Simulation summary

formula; symmetry; functional; remark; result; experiment
CrSe4Te; C2/m; r2SCAN+rVV10; -; "plasma frequency 0.51 eV; root mean square (RMS) electron velocity on the Fermi surface 1.39 ×10⁵ m/s; ρλ 298 ×10⁻¹⁶ Ω m²; ħω_p,min 0.39 eV; ω_p,max 0.65 eV; resistivity × MFP along the best axis 210 ×10⁻¹⁶ Ω m²"; -
PdTiZr6; I4/mmm; r²SCAN; -; magnetic moment per atom 0.00 μB per atom; -
CsBa2UO5; Immm; r2SCAN+U; One compound that might be among its lowest competing phases, Ba17U11O42 (from the Materials Project, space group P-1, with 70 atoms in its primitive cell), went uncalculated, so the energy above the hull may be too low; hull distance 0.0 meV per atom; -
BiRb3Se6Y2; C2/m; r2SCAN+rVV10 shifted to the HSE06 gap; -; "index of refraction at 589 nm for light polarized perpendicular to the ab-plane 2.47; refractive index at 589 nm for light polarized along b 2.69; RI at 589 nm (along a) 2.69"; -
Cs2F6Ti; P-3m1; r²SCAN; -; "elastic stiffness C11 49.0 GPa; elastic stiffness C12 21.4 GPa; elastic stiffness C13 16.4 GPa; elastic stiffness C33 31.8 GPa; elastic stiffness C44 12.8 GPa; elastic stiffness C14 -4.3 GPa"; -
Ba2CaAg2S4; C2/m; r2SCAN+rVV10; -; energy offset between the first and second valence bands 0.20 eV; -
CuOSSn; P4/nmm; r2SCAN+rVV10; -; average interband contribution to Im(ε) in the 800–2500 nm range 4.6; -
C2H2KN5O2; P21/c; r2SCAN+rVV10; -; "linear pressure coefficient of E_g -65.2 meV/GPa; theoretical hydrostatic deformation potential of the gap (dE_g/dlnV) 1.11 eV; theoretical change in the smallest direct energy gap per unit volumetric strain 1.06 eV; inverse volume compressibility 17.1 GPa"; -
Fe2O7Ti2; C2/m; HSE06; -; theoretical minimum direct energy gap 3.71 eV; -
Co3Fe3Si2; R3m; r²SCAN; -; magnetic moment per atom 1.38 μB per atom; Fe1.5Co1.5Si (alloy, Fm-3m): saturation moment per atom = 1.405 μB (1.8 K, SQUID magnetometry)
MoZr2; C2/m; r²SCAN; -; "volume magnetization μ_0M 0.15 T; spin polarisation at the Fermi level 5 %"; -
BaBi2Se4; Cmcm; r2SCAN+rVV10; -; "c-axis hole mass m_h,c 0.46 m0; hole effective mass along the a axis 0.99 m0; hole effective mass along [010] 1.7 m0"; -
Mg4AuSn3; P4/mmm; r²SCAN; -; K_0 56 GPa; -
GaHf2Zn; P4/mmm; r²SCAN; -; "electron occupation of the 5d subshell per hafnium atom 3.3; band center ε_5d − E_F of occupied Hf states -2.07 eV; electron occupation of the 3d subshell per zinc atom 9.9; band center ε_3d − E_F of occupied Zn states -7.46 eV; electron occupation of the 4s subshell per gallium atom 1.1; band center ε_4s − E_F of occupied Ga states -7.11 eV"; -
Pb2SeI2; R-3m; r2SCAN+rVV10; -; normalized first moment of the occupied I 5p projected density of states about the VBM -1.97 eV; -
CrSbI6; C2; r2SCAN+U+rVV10; -; local magnetic moment on Cr 3.18 μ_B; -
Cs2F8KU; I-4m2; r2SCAN+U; -; volume magnetization μ_0M 0.047 T; -
CdO6PdPt2; Cmmm; r²SCAN; -; "elastic shear modulus 72.9 GPa; elastic modulus 196 GPa; negative ratio of transverse to axial strain 0.35; ρ_calc 10 g cm⁻³; inverse volume compressibility 213 GPa; A_U 0.97"; -
GeHfPd5; P4/mmm; HSE06; -; theoretical band gap 0.00 eV; -
NiTe6Ti3; R-3; r²SCAN; -; theoretical band gap 0.00 eV; -
CsCl-type NpTe; -; r2SCAN+rVV10; -; nearest-neighbour bond length d(Np–Te) 3.31 Å; -
WFe5; P4/mmm; r²SCAN; -; "plasma frequency 4.69 eV; root mean square (RMS) electron velocity on the Fermi surface 3.87 ×10⁵ m/s; ρλ 9.94 ×10⁻¹⁶ Ω m²; ħω_p,min 4.68 eV; ω_p,max 4.72 eV; resistivity × MFP along the best axis 9.43 ×10⁻¹⁶ Ω m²"; -
SeTe; I4/m; r2SCAN+rVV10; -; electronic DOS at the Fermi energy 0.39 per eV per atom; -
FeIrO7Y2; Imma; r2SCAN+U; -; electronic DOS at the Fermi energy 0.087 per eV per atom; -